| Formula | Symmetry | System | Theory | Remark | Result | experiment |
|---|---|---|---|---|---|---|
| CeZnGeO | P4/nmm | (103) surface plane | r2SCAN meta-GGA | - | surface energy σ 0.94 J/m2 | - |
| HgAl2S4 | Fd-3m | - | HSE06 hybrid DFT | - | calculated band gap 2.37 eV | - |
| orthorhombic IrSi | - | - | r2SCAN+rVV10 | - | formation energy per atom -0.72 eV atom⁻¹ | formation enthalpy = -127.6 kJ/mol, or -0.6612 eV/atom (powder, high-temperature mixing calorimetry) |
| Mg3Rh2Cu | P-3m1 | - | r2SCAN+rVV10 | - | volume 14.6 A^3/atom | - |
| ordered ThSb0.5P0.5 | R-3m | - | GGA-PBEsol | - | incompressibility 101 GPa | - |
| Cu2PdTe6 | P2_1/c | - | r2SCAN+rVV10 | - | volume 24.1 A^3/atom | - |
| BaTm2S4 | Pnma | - | r2SCAN meta-GGA | - | volume 24.9 A^3/atom | - |
| La2AgN | Cmcm | - | r2SCAN meta-GGA | another defect is cheaper | ΔE for the lowest-energy site swap of two unlike atoms 2.36 eV | - |
| wolframite-type GaTaO4 | - | interstitial magnesium (Mg_i) | the study of a defect (r2SCAN, against HSE06's band edges, with one trapped carrier's self-interaction removed) | - | E_form (mid-gap Fermi level, growth conditions favoring the defect) 0.31 eV; interstitial formation energy at mid-gap (elemental reference) -2.73 eV | - |
| Tb6PdSe5 | C2/m | (131) surface plane | r2SCAN meta-GGA | - | E_vac − EF 2.87 eV | - |
| ScNi3Zn9 | C2/m | - | r2SCAN meta-GGA | - | calculated band gap 0.00 eV | - |
| ordered Ga0.5Al1.5O3 | R-3 | (10-14) surface plane | r2SCAN meta-GGA | - | surface energy σ 1.82 J/m2 | - |
| Gd8Lu7GaO24 | P-1 | - | r2SCAN meta-GGA | - | formation energy per atom -3.63 eV atom⁻¹ | - |
| Mn3CoSi4 | R3 | - | r2SCAN meta-GGA | - | ρ_calc 6.07 g/cm³; decomposition energy (negative if stable) 47 meV per atom; E_coh 4.46 eV atom⁻¹; Fermi-level density of states 0.37 per eV per atom | - |
| C6H7NBrCl | Pca2_1 | - | derived from HSE06, and from the study of self-trapping (r2SCAN+rVV10, with the carrier's self-interaction removed), with any spin-orbit correction | - | calculated bandgap with any SOC correction, minus the depth of the hole polaron level 3.64 eV | - |
| CsCl-type TiIr | - | (211) surface plane | r2SCAN+rVV10 | - | surface energy σ 1.94 J/m2 | - |